formula	space group	case	functional	atomic volume [Å³ per atom]	experiment
tetragonal BaO2	I4/mmm	-	r2SCAN	16.6	volume = 16.33 Å³/atom (diffraction)
NpRaN2	R-3m	-	r2SCAN	18.6	-
ZnNi3B2	C2/m	-	r2SCAN	9.2	volume = 9.49 Å³/atom (293 K, diffraction)
H-LaBO3	P21/m	-	r2SCAN	12.8	volume = 12.86 Å³/atom (diffraction)
La3AgO5	Pm	-	r2SCAN	18.1	-
GeSiS3	P21/c	-	r2SCAN+rVV10	23.2	-
CuMgSb	Pnma	-	r2SCAN	19.5	CuMgSb (F-43m): volume = 19.55 Å³/atom (diffraction)
InKCl2	Cmcm	-	r2SCAN+rVV10	29.3	-
Hf2N2S	Immm	-	r2SCAN+rVV10	16.4	-
MoBe2MgO6	R-3	-	r2SCAN+rVV10	9.4	-
Be12Hf5Y2	R-3m	-	r2SCAN	14.8	-
Pd2AcP2	I4/mmm	-	r2SCAN	18.6	-
LiCaBi	Pnma	-	r2SCAN	26.0	-
ThOS	P4/nmm	-	r2SCAN	17.9	volume = 17.62 Å³/atom (100 K, diffraction)
ordered CdTe0.75Se0.25	Pmm2	-	r2SCAN+rVV10	33.0	-
ThNdP3Se	P21/m	-	PBEsol	22.2	-
In3PdNi2Y3	P-62m	-	r2SCAN	20.7	-
Ca2PI	R-3m	-	r2SCAN	29.8	volume = 29.75 Å³/atom (diffraction)
TlTi6S8	P-3	-	r2SCAN	17.8	-
InLaSi	Imma	-	r2SCAN	25.3	-
anatase-type tin dioxide	-	-	r2SCAN	13.6	SnO2 (P42/mnm): volume = 11.91 Å³/atom (diffraction)
CdSrOS	P63mc	-	r2SCAN	21.6	-
Tb2Al3C3H2	R3m	-	r2SCAN	12.3	-
NiRhGe	P-62m	-	r2SCAN	12.9	-
Nb5SiSb2	I4/mcm	-	r2SCAN	18.0	-
Rb3MgH5	I4/mcm	-	r2SCAN	21.3	Rb3MgH5 (P4/ncc): volume = 22.23 Å³/atom (diffraction)
Zn2CuTe3	Cmc21	-	PBE	28.1	-
ordered ZnTe0.75Se0.25	P-43m	-	r2SCAN+D4	26.7	-
ReTeS	F-43m	-	r2SCAN+rVV10	21.3	volume = 21.19 Å³/atom (diffraction)
CrMnCs3O8	R3m	-	r2SCAN+U	19.8	-
GdOBr (gadolinium oxybromide)	P-6m2	-	r2SCAN	20.2	-
Ba2La2Al8H	Pmm2	no spin	r2SCAN	26.2	-